DFT results

Cs₂MoF₅ (space group P4/mmm, #123) by GW (G₀W₀@r²SCAN) → computed band gap 5.0 eV
θ-Al₂Cu (space group I4/mcm, #140) by SevenNet-0 (machine-learned potential) → V/N 15 A^3/atom [expt.: volume = 14.96 Å³/atom (diffraction)]
CoPtPdCu (space group P4mm, #99), ferromagnetic alignment by GGA-PBEsol → lattice parameter along the a axis 2.699 Å, cell length c 7.130 Å, ρ_calc 13.56 g cm⁻³, average nearest-neighbor distance 2.597 Å
Ag₂SbGaSe₄ (space group Aem2, #39) by MVS → electron effective mass 0.84 m_e
Ni₁₂AlP₃ (space group P4/mmm, #123), -1.6% (100) biaxial strain by PET-MAD-S 1.6 (machine-learned potential) → total energy per atom referenced to zero strain 5.287 meV per atom, average in-plane normal stress (+ tensile, − compressive) -5.332 GPa
TiAsS₄ (space group P2/m, #10) by WC → DOS within ~0.2 eV of E_F 0.422 states/eV per atom
NaZn₂AlSe₄ (space group I4̄2m, #121) by r2SCAN meta-GGA → θ_D from the mean sound velocity 239.2 K
C₃Cl₃N₃ (space group C2/c, #15), pressurized to 4 GPa by r²SCAN+D4 → V/N 14 A^3/atom [expt.: C3Cl3N3 (Pmmn) at ambient pressure: volume = 21.63 Å³/atom (diffraction)]
LiSmAu2P2 (space group P-3m1) by WC → magnetization M 0.9 μB/atom
ordered Sc₀.₇₅Al₀.₂₅N (space group P2/m, #10) by SevenNet-0 (machine-learned potential) → V/N 11 A^3/atom
La₂Al₂Pb₃Ge (space group P3m1, #156), uniaxial [112̄0] strain of +1.6% by GGA-PBEsol → V/N 28 A^3/atom
Sc₄CSeS₂ (space group P1̄, #2), -1.2% (001) biaxial strain by HSE06 hybrid DFT → DOS within ~0.4 eV of E_F 0.247 states/eV per atom, total energy per atom referenced to zero strain 3.534 meV per atom, average in-plane normal stress (+ tensile, − compressive) -2.804 GPa